Simulation summary

According to revPBE+D3(BJ), PbCsI2Br perovskite (P4/mmm) has a mean atomic volume of 47.9 Å³/atom. In the lab, PbCsI2Br (P21/m) shows a volume of 48.16 Å³/atom (295 K, diffraction).

According to SevenNet-0 (machine-learned potential), TaMnCoAl (F-43m) has a mean atomic volume of 13.3 Å³/atom.